* trigonal Ag$_2$F (P$\bar{3}$m1), (10$\bar{1}$0) surface plane, 10.0 Å thick: MS2 theoretical bandgap energy 0.00 eV; vs experiment: bulk Ag2F (P-3m1): band gap 0 eV (a metal, no gap)
* SiSeS (Ima2): HSE06@PBE theoretical bandgap energy 2.98 eV
* Na3AsS4 (P-421c): HSE06@PBE theoretical bandgap energy 2.54 eV
* orthorhombic PtSi$_2$C$_2$Sn (Imm2): r2SCAN+SOC theoretical bandgap energy 0.00 eV
* rutile TiO$_2$ (P4$_2$/mnm), (001) surface plane, 7.4 Å thick: DFT-HSE06 theoretical bandgap energy 3.09 eV; vs experiment: bulk TiO2 (rutile, P42/mnm): band gap 3.05 eV (crystalline)
* trigonal HfSTe (P3m1), freestanding sheet, 4-layer-thick film: DFT (LDA) theoretical bandgap energy 0.00 eV
* InP, (110) surface plane, 22.8 Å thick: DFT-r2SCAN theoretical bandgap energy 1.26 eV; vs experiment: bulk InP (F-43m): band gap 1.42 eV
* B2 ScRh (Pm$\bar{3}$m), (110) surface plane, 9.0 Å thick: DFT-r2SCAN theoretical bandgap energy 0.00 eV; vs experiment: bulk ScRh (CsCl type, Pm-3m): band gap 0 eV (a metal, no gap)